How well do first-principles methods describe Pr2Mn3Cu9P7 (P-6)?

### Volume
| source | value | notes |
|---|---|---|
| lab | 14.78 Å³/atom | 173 K, diffraction |
| DFT-r2SCAN | 14.62 Å³/atom | calculated |